Computed values

| Compound | Space group | Case | experiment | Method | Remark | Result |
|---|---|---|---|---|---|---|
| RbBaHgSb | F-43m | - | - | GGA-PBEsol | - | lowest optical phonon at the zone centre (negative if imaginary) 41.43 cm⁻¹; birefringence (extraordinary less ordinary index) 0.000 |
| BaPbS₂ | Pm, No. 6 | constrained to the BaSnS₂ lattice | - | GLLB-SC | - | calculated smallest direct gap 2.542 eV |
| CoMgSb | F4̄3m, No. 216 | - | - | LDA | - | volume 17 Å³/atom |
| HfS2 | R-3m | - | - | vdW-DF-cx | - | volume 22 Å³/atom |
| Ag₂EuGaGe | I4mm, No. 107 | - | - | r²SCAN | - | magnetic moment 1.4 μB/atom |
| spinel CdIn₂O₄ | - | [001] axis strained uniaxially by -0.5% | unstrained CdIn2O4 (Fd-3m): volume 13.75 Å³/atom (diffraction) | PBE0 | - | volume 14 Å³/atom |
| HfRh₄Ta₃ | Cm, No. 8 | - | - | GGA-PBEsol | - | bulk modulus 223 GPa |
| Ga₇Zr | Fm3̄m, No. 225 | - | - | PET-MAD-S 1.6 (machine-learned potential) | - | longitudinal speed of sound in a polycrystal 4.203 km/s; transverse speed of sound in a polycrystal 2.075 km/s; elastic Debye temperature 267.6 K |
| Cs₄CuO₂RbTe | P4/mmm, No. 123 | strained +1.12% in shear between [110] and [001] | - | SevenNet-0 (machine-learned potential) | without LO-TO splitting | highest zone-center phonon 614 cm-1 |
| AlCu₂Ni₂ | I4/mmm, No. 139 | under biaxial strain of -1% in the (001) plane | - | LDA | - | density of states within about 0.2 eV of the Fermi level 0.419 states/eV per atom |
| CdSe₂Sn₂Te | P3m1, No. 156 | under biaxial strain of -1.5% in the (0001) plane | - | PET-MAD-S 1.6 (machine-learned potential) | - | energy relative to the unstrained cell 2.883 meV/atom; mean in-plane stress, positive in tension -1.116 GPa |
| Ir₂PtZr | P4/mmm, No. 123 | - | - | HSE | - | lowest optical phonon at the zone centre (negative if imaginary) 135.6 cm⁻¹ |